Calculated properties

ZrTe2 (space group P-3m1), +3% biaxial strain in the (0001) plane by PBE+D3(BJ) -> volume 29.7 Å³/atom
MoZrNb<sub>2</sub>O<sub>8</sub> (space group Pmm2, #25), -3% uniaxial strain along [010] by MACE-MPA-0 (machine-learned potential) -> volume 11.1 Å³/atom
SiGe (space group Pmm2, #25), +1.5% biaxial strain in the (001) plane by GGA-PBE -> volume 22.5 Å³/atom
ScGaN<sub>2</sub> (space group P3m1, #156) by GGA-PBEsol -> volume 12.7 Å³/atom
HfTiPb<sub>2</sub>O<sub>6</sub> (space group P4/mmm, #123), at 2 GPa by r²SCAN -> volume 13.0 Å³/atom
SnMo3S8 (space group P-6m2) by GFN1-xTB (tight binding) (remark: doubtful: it relaxed to a cell whose proportions differ from the given one's by over 8%) -> volume 17.5 Å³/atom
MnYLiO<sub>4</sub> (space group Pnma, #62) by PBE+U -> volume 13.0 Å³/atom
Ba3Ti2SnO9 (space group Cmmm), at 5 GPa by rigid-ion Morse (force field) -> volume 12.8 Å³/atom
AuNdOS (space group P4/nmm, #129) by MACE-MPA-0 (machine-learned potential) -> volume 17.7 Å³/atom
Ni<sub>2</sub>Pd<sub>2</sub>GeSi<sub>3</sub> (space group Pm, #6) by GGA-PBEsol -> volume 13.8 Å³/atom
cubic perovskite HfSrO<sub>3</sub> by WC -> volume 13.9 Å³/atom
PbZrSrBaO<sub>6</sub> (space group F-43m, #216) by GGA-PBEsol -> volume 14.8 Å³/atom
rhombohedral GeTe, -0.8% biaxial strain in the (11-20) plane by GGA-PBEsol -> volume 25.9 Å³/atom; vs experimental value: unstrained GeTe (Fm-3m): volume = 26.81 Å³/atom (diffraction)
BiAu<sub>5</sub> (space group R32, #155) by PW91 -> volume 19.7 Å³/atom
PbGe2SiO8 (space group C2), -0.5% uniaxial strain along [100] by GGA-PBE -> volume 16.2 Å³/atom
hexagonal Rb<sub>3</sub>Sb (space group P6<sub>3</sub>/mmc, #194) by revPBE+D3 -> volume 51.8 Å³/atom